Calculated properties

NiAl (#187) was studied in LAK, where its electronic DOS in a window of about ±0.2 eV centered on the Fermi energy equals 0.357 states/eV per atom and its average Fermi velocity equals 6.523 10⁵ m/s.

Within PBEsol, Ba₂Si₃Ge (#44) (uniaxial strain ∥ [010]: +3%) is found to have an electronic DOS in a window of about ±0.2 eV centered on the Fermi energy of 0.324 states/eV per atom, an E(ε) − E(0) of 3.868 meV atom⁻¹ and a uniaxial tensile stress (negative in compression) of 1.696 GPa.

AgInTe₂ (#160) was studied in PBE, where its electronic DOS in a window of about ±0.2 eV centered on the Fermi energy equals 0.195 states/eV per atom.

AlBNP (#187) was studied in LDA, where its electronic DOS in a window of about ±0.2 eV centered on the Fermi energy equals 0.245 states/eV per atom.

Within r2SCAN, ZrWSi₂ (#47) (at 6 gigapascals) is found to have an electronic DOS in a window of about ±0.2 eV centered on the Fermi energy of 0.508 states/eV per atom and an average Fermi velocity of 5.840 10⁵ m/s.

NbRuCoAl (#99) (biaxially strained by -0.8% in the (001) plane) was studied in PBE, where its electronic DOS in a window of about ±0.2 eV centered on the Fermi energy equals 0.760 states/eV per atom and its average Fermi velocity equals 2.823 10⁵ m/s.

MgHfSi (#194) was studied in PBEsol, where its electronic DOS in a window of about ±0.2 eV centered on the Fermi energy equals 0.663 states/eV per atom.

HfWMo₂N₄ (#10) (at 6 gigapascals) was studied in PBE, where its electronic DOS in a window of about ±0.2 eV centered on the Fermi energy equals 0.442 states/eV per atom.

Within LDA, Cu2Zn3O5 (R3m) is found to have an electronic DOS in a window of about ±0.2 eV centered on the Fermi energy of 0.497 states/eV per atom and a largest atomic spin magnetic moment of 0.001 Bohr magnetons.

Within vdW-DF-cx, SbVAs₂F₂ (#187) is found to have an electronic DOS in a window of about ±0.2 eV centered on the Fermi energy of 0.365 states/eV per atom.

Tl₃Mg (#194) (uniaxial strain ∥ [112̄0]: +1.5%) was studied in LDA (remark: doubtful), where its electronic DOS in a window of about ±0.2 eV centered on the Fermi energy equals 0.449 states/eV per atom.

EuMg2Bi2 (P-3m1) (+1.6% biaxial strain in the (0001) plane) was studied in LDA, where its electronic DOS in a window of about ±0.2 eV centered on the Fermi energy equals 0.776 states/eV per atom, its spin polarization near the Fermi level equals 96.64 % and its largest atomic spin magnetic moment equals 6.823 Bohr magnetons.

Nb₃V₃Sn₂ (#155) ((0001)-plane biaxial strain: +1.6%, cell clamped out of plane) was studied in RPBE, where its electronic DOS in a window of about ±0.2 eV centered on the Fermi energy equals 1.303 states/eV per atom.

ZrSnTe₄ (#115) was studied in LDA, where its electronic DOS in a window of about ±0.2 eV centered on the Fermi energy equals 0.560 states/eV per atom.

ZrV4N5 (Immm) (+2.4% uniaxial strain along [100]) was studied in revTPSS, where its electronic DOS in a window of about ±0.2 eV centered on the Fermi energy equals 0.700 states/eV per atom.

ReWS₄ (#6) was studied in PBE+D3(BJ), where its electronic DOS in a window of about ±0.2 eV centered on the Fermi energy equals 0.450 states/eV per atom.

Within MS2, RuCoNiSi₆ (#44) is found to have an electronic DOS in a window of about ±0.2 eV centered on the Fermi energy of 0.321 states/eV per atom.

Within r2SCAN, La₂FeCoSi₂ (#115) (biaxially strained by -1.5% in the (100) plane) is found to have an electronic DOS in a window of about ±0.2 eV centered on the Fermi energy of 0.484 states/eV per atom.

Within optB88-vdW, Sn₂SbAuTe₅ (#156) is found to have an electronic DOS in a window of about ±0.2 eV centered on the Fermi energy of 0.528 states/eV per atom.

Within LDA, A15 V₃Ga is found to have an electronic DOS in a window of about ±0.2 eV centered on the Fermi energy of 1.894 states/eV per atom.

1T-TiTe2 (P-3m1) was studied in PBE, where its electronic DOS in a window of about ±0.2 eV centered on the Fermi energy equals 0.449 states/eV per atom and its average Fermi velocity equals 3.751 10⁵ m/s.

BaPd₂Sb₂ (#123) was studied in PBEsol, where its electronic DOS in a window of about ±0.2 eV centered on the Fermi energy equals 0.396 states/eV per atom.

Within revTPSS, TaVRu₂ (#123) is found to have an electronic DOS in a window of about ±0.2 eV centered on the Fermi energy of 0.941 states/eV per atom and an average Fermi velocity of 3.504 10⁵ m/s.

omega-phase Ti was studied in PBEsol, where its electronic DOS in a window of about ±0.2 eV centered on the Fermi energy equals 0.948 states/eV per atom, its average Fermi velocity equals 2.351 10⁵ m/s, its Voigt–Reuss–Hill shear modulus equals 61.40 GPa, its E_VRH equals 157.6 GPa, its stiffness matrix element C11 equals 205.5 GPa and its stiffness matrix element C12 equals 92.38 GPa. In the lab, it shows a shear modulus of 60 GPa (polycrystal, resonant ultrasound), a Young's modulus of 152 GPa (polycrystal, resonant ultrasound), a C11 of 178.9 GPa (300 K, measured polycrystal stiffness) and a C12 of 90.2 GPa (300 K, measured polycrystal stiffness).

Within PBE+rVV10L, Zr₃MoN₄ (#65) (at 3 gigapascals) is found to have an electronic DOS in a window of about ±0.2 eV centered on the Fermi energy of 0.313 states/eV per atom.

Ir₃MgN (#221) was studied in MS2, where its electronic DOS in a window of about ±0.2 eV centered on the Fermi energy equals 0.791 states/eV per atom.

An atomically thin sheet of NbMoSe₄ (isotropic in-plane strain of +1.5%) was studied in GFN1-xTB (tight binding), where its electronic DOS in a window of about ±0.2 eV centered on the Fermi energy equals 0.763 states/eV per atom, its E(ε) − E(0) equals 3.666 meV atom⁻¹ and its average in-plane stress σ_2D (+ tensile, − compressive) equals 1.098 N/m.

Within rev-vdW-DF2, ReSTe (R3m) (+2% biaxial strain in the (0001) plane, other dimensions held) is found to have an electronic DOS in a window of about ±0.2 eV centered on the Fermi energy of 0.902 states/eV per atom and an average Fermi velocity of 2.534 10⁵ m/s.

Ni₂Ge (#194) was studied in LDA, where its electronic DOS in a window of about ±0.2 eV centered on the Fermi energy equals 0.598 states/eV per atom.

MnP-type NiSi was studied in PW91, where its electronic DOS in a window of about ±0.2 eV centered on the Fermi energy equals 0.288 states/eV per atom.

RuO₂ (#136) (biaxially strained by +2% in the (001) plane) was studied in r2SCAN, where its electronic DOS in a window of about ±0.2 eV centered on the Fermi energy equals 0.557 states/eV per atom.

Within PBEsol, CoNiSi₄ (#166) is found to have an electronic DOS in a window of about ±0.2 eV centered on the Fermi energy of 0.177 states/eV per atom.